formula; space group; case; theory; volume [Å³ per atom]; expt.
MgO; Cmc2_1, No. 36; -; r2SCAN; 12; MgO (Fm-3m): volume = 9.34 Å³/atom (diffraction)
LuCoSi; P4/nmm, No. 129; -; PBEsol; 16; -
NaIrS2; R3m; -; r2SCAN; 18; -
BaMg2Au2; I4/mmm, No. 139; -; PET-OMat-S (machine-learned potential); 26; -
Hf3C2N; P-3m1; -; optB86b-vdW; 12; -
Na2ZrF6; P-62m; -; r2SCAN+D3(BJ)-ATM; 11; Na2ZrF6 (P21/c): volume = 13.34 Å³/atom (diffraction)
LaCoNiB2; I-4m2, No. 119; -; SevenNet-0 (machine-learned potential); 13; -
Ag4Mg2InGa; P4/mmm, No. 123; -; r2SCAN; 18; -
InGa3N4; P-43m; -; GFN1-xTB (tight binding); 14; -
CoPt2NiSi2; R3m, No. 160; +0.75% equibiaxial strain in (0001); r2SCAN+rVV10; 14; -
AuInGa2; P4/mmm, No. 123; -; PBEsol; 19; -
TiAl3; Pmmm, No. 47; -; PET-OMat-S (machine-learned potential); 16; -
GaAl5Sb6; C222, No. 21; -; rev-vdW-DF2; 30; -
SrSbS2Cl; C2/m, No. 12; -; PBEsol; 28; -
GaAl2BN4; I-4, No. 82; -; r2SCAN; 9; -
LiAgAt2; P3m1, No. 156; -; PET-MAD-S 1.6 (machine-learned potential); 37; -
ZnGa4P4S; R3m, No. 160; -; HSE06; 20; -
GeS2; P4_2/nmc, No. 137; -; LDA; 21; GeS2 (I-42d): volume = 22.88 Å³/atom (diffraction)
fluorite-type PtAl2; Fm-3m; -3.6% uniaxial strain along [001]; PET-OMAD-S (machine-learned potential); 17; unstrained PtAl2 (Fm-3m): volume = 17.20 Å³/atom (diffraction)
Hg2Zn2SeS3; C2, No. 5; -; PBEsol; 23; -
Ni2Ag3; R-3m, No. 166; -; PBEsol; 14; -
Cd6HfO8; Fm-3m, No. 225; -; MACE-MPA-0 (machine-learned potential); 14; -
NaGeSb; P6_3mc, No. 186; -1% equibiaxial strain in (0001); PET-OMat-S (machine-learned potential); 28; -
PtAuBi3; P2_1/m, No. 11; -; HSE06; 26; -